La2YLuO6 [#14], strontium at the lanthanum position (Sr_La), site fraction 1/8 | PBEsol (remark: doubtful) | net μ_spin per cell 0.862 μB | largest local magnetic moment (spin contribution) 0.057 μB
TiP2O6F2 [#164], isolated sheet, 3 monolayers | rVV10 | cleavage energy 0.30 J m-2
Sn3Ge8Si [#156], arsenic at the germanium position (As_Ge) (site 4 of 8), site fraction 1/24 | r2SCAN+SOC (remark: doubtful) | substitution energy E_sub 0.06 eV
Ni2AgIn [#164], (10-10) surface, 5.8 Å thick layer | LDA (remark: doubtful: it includes the strain energy of another functional's geometry) | E_surf 1.57 J m-2
Ta5TiC5Si [#8] | OFR2 | electronic DOS in a window of about ±0.4 eV centered on the Fermi energy 0.334 states/eV per atom
tantalum (Ta) [#229] | r2SCAN+D3(BJ)-ATM+SOC | mean atomic volume 17.9 Å³/atom; vs expt.: volume = 18.01 Å³/atom (diffraction)
TaNb2MoC2 [P3m1], B substituting for C (next to 6 Nb), 1 in 8 | PBEsol | electronic DOS in a window of about ±0.4 eV centered on the Fermi energy 0.395 states/eV per atom
K2MgGeS4 [#5], (100) surface, 10.6 Å thick layer | SevenNet-l3i5 (machine-learned potential) | E_surf 0.25 J m-2
Hf6Sb2As [P-62m] | PET-OMat-S (machine-learned potential) | mean atomic volume 21.1 Å³/atom
ordered MoS0.5SeTe0.5, isolated sheet | r2SCAN | calculated maximum gap around the Fermi energy 1.414 eV | calculated E_LUMO − E_HOMO 1.414 eV
WOF3 [Cmcm], sheet, 2 layers | HSE06 | electronic DOS in a window of about ±0.2 eV centered on the Fermi energy 0.445 states/eV per atom
TlInCl6 [#5] | rev-vdW-DF2 (remark: doubtful) | hole effective mass m_h* harmonically averaged over directions 2.546 m_e
InGa2Se3 [#12] | HSE06+D3 | average bond length from Ga to its 4 closest atoms 2.489 Å
Hf4CN2 [#1] | r2SCAN+rVV10+SOC | electronic DOS in a window of about ±0.4 eV centered on the Fermi energy 0.279 states/eV per atom
Ga12Sn3Sb6Te2S [#42] | PBEsol | formation energy -0.11 eV/atom
RbLiBr2 [Immm], neutral Li vacancy, 40-atom cell | PBEsol+SOC | net μ_spin per cell 0.987 μB | largest local magnetic moment (spin contribution) 0.310 μB | maximum absolute m_orb over all atomic sites 0.052 μB